Nb$_{3}$B$_{4}$ (Immm, no. 71)
functional: r2SCAN
average DOS within approximately ±0.2 eV of the Fermi level: 0.278 states/eV per atom

SrCd$_{3}$Au$_{4}$ (P3m1, no. 156)
functional: LDA
average DOS within approximately ±0.2 eV of the Fermi level: 0.393 states/eV per atom

VTa$_{2}$TiN$_{4}$ (P3m1, no. 156), lattice fixed to that of VRu$_{2}$TiN$_{4}$
functional: PBEsol
average DOS within approximately ±0.2 eV of the Fermi level: 0.417 states/eV per atom

VPt$_{3}$Zn$_{2}$ (P4/mmm, no. 123), biaxially strained by -1.6% in the (001) plane
functional: OFR2
average DOS within approximately ±0.2 eV of the Fermi level: 0.500 states/eV per atom

Cd$_{5}$Cu (Pmmm, no. 47)
functional: PBEsol
average DOS within approximately ±0.2 eV of the Fermi level: 0.281 states/eV per atom
ΔE relative to P4/mmm: -7.93 meV per atom

Hg2CdTe3 (P-3m1), on the lattice of Hg2ZnTe3
functional: LAK
average DOS within approximately ±0.2 eV of the Fermi level: 0.559 states/eV per atom

TiTaPt$_{2}$AlCu$_{3}$ (Pmm2, no. 25), biaxially strained by -1% in the (001) plane
functional: BLYP
average DOS within approximately ±0.2 eV of the Fermi level: 0.637 states/eV per atom

BaMn2Ge2 (I4/mmm), +2% biaxial strain in the (001) plane, other dimensions held
functional: r2SCAN
average DOS within approximately ±0.2 eV of the Fermi level: 0.572 states/eV per atom
spin polarization ratio near the Fermi energy: -3.33 %
highest spin magnetic moment among all atomic sites: 3.290 Bohr magnetons
experiment: unstrained BaMn2Ge2 (I4/mmm): ordered moment = 3.66 μB (for Mn, 2 K, neutron powder diffraction)

YAg2Ga2 (I4/mmm), at 7.5 GPa
functional: SCAN+rVV10
average DOS within approximately ±0.2 eV of the Fermi level: 0.473 states/eV per atom

Sr$_{2}$Pd$_{3}$CuBi$_{4}$ (P$\bar{4}$m2, no. 115), under uniaxial strain of -2.4% in the [100] direction
functional: HISS
average DOS within approximately ±0.2 eV of the Fermi level: 0.385 states/eV per atom
tension-positive uniaxial stress: -0.869 GPa

NbPt (R-3m)
functional: PBEsol
average DOS within approximately ±0.2 eV of the Fermi level: 0.774 states/eV per atom
shear modulus (VRH average): 88.38 GPa
Young's modulus (Voigt–Reuss–Hill average): 236.2 GPa
ΔE relative to Pmma: 306.9 meV per atom
ν (Hill average): 0.336
isotropic aggregate V$_{P}$: 4.899 km/s

MoPd$_{5}$Si$_{4}$ (P4/mmm, no. 123)
functional: PBEsol+SOC
average DOS within approximately ±0.2 eV of the Fermi level: 0.488 states/eV per atom

B19 MoRh (Pmma, no. 51), +2% biaxial (100) strain at constant perpendicular cell length
functional: PBEsol
average DOS within approximately ±0.2 eV of the Fermi level: 0.849 states/eV per atom
average v$_{F}$: 4.691 10⁵ m/s
strain energy: 22.28 meV per atom
mean in-plane stress (negative in compression): 12.15 GPa

Sr4Sn3Si (Pmm2)
functional: PBEsol
average DOS within approximately ±0.2 eV of the Fermi level: 0.456 states/eV per atom

NbCu$_{7}$ (Fm$\bar{3}$m, no. 225)
functional: WC
average DOS within approximately ±0.2 eV of the Fermi level: 0.792 states/eV per atom
spin polarization ratio near the Fermi energy: 13.12 %
highest spin magnetic moment among all atomic sites: 0.586 Bohr magnetons

ZrTaPt8 (Cmmm)
functional: LDA
remark: doubtful: the k-mesh, or the interpolation on it, may be too coarse
average DOS within approximately ±0.2 eV of the Fermi level: 1.179 states/eV per atom

Lu$_{2}$SnSe (R$\bar{3}$m, no. 166)
functional: HISS
average DOS within approximately ±0.2 eV of the Fermi level: 0.166 states/eV per atom
average v$_{F}$: 6.513 10⁵ m/s
shear modulus (VRH average): 36.62 GPa
Young's modulus (Voigt–Reuss–Hill average): 91.29 GPa
single-crystal elastic constant C11: 95.23 GPa
single-crystal elastic constant C12: 37.16 GPa

Y$_{4}$AsP$_{2}$Se (P2/m, no. 10)
functional: LDA+SOC
average DOS within approximately ±0.2 eV of the Fermi level: 0.221 states/eV per atom

BaAuZn2Ga (I4mm)
functional: LDA
average DOS within approximately ±0.2 eV of the Fermi level: 0.556 states/eV per atom

CaAg$_{6}$Sn$_{2}$ (P4/mmm, no. 123)
functional: HSE06
average DOS within approximately ±0.2 eV of the Fermi level: 0.219 states/eV per atom

ScHfAu$_{4}$ (C2/m, no. 12)
functional: BLYP
average DOS within approximately ±0.2 eV of the Fermi level: 0.259 states/eV per atom

TiMnCoGa (F$\bar{4}$3m, no. 216), biaxially strained by -2.4% in the (001) plane
functional: mTASK
average DOS within approximately ±0.2 eV of the Fermi level: 0.407 states/eV per atom
average v$_{F}$: 3.228 10⁵ m/s
spin polarization ratio near the Fermi energy: -4.78 %
highest spin magnetic moment among all atomic sites: 3.874 Bohr magnetons

Ag5Ge (R32)
functional: r2SCAN
average DOS within approximately ±0.2 eV of the Fermi level: 0.281 states/eV per atom
shear modulus (VRH average): 18.38 GPa
Young's modulus (Voigt–Reuss–Hill average): 51.94 GPa
single-crystal elastic constant C11: 123.3 GPa
single-crystal elastic constant C12: 98.81 GPa
single-crystal elastic constant C13: 75.75 GPa

IrAgCu$_{2}$Al$_{4}$ (P3m1, no. 156), under uniaxial strain of +0.8% in the [0001] direction
functional: optB88-vdW
average DOS within approximately ±0.2 eV of the Fermi level: 0.230 states/eV per atom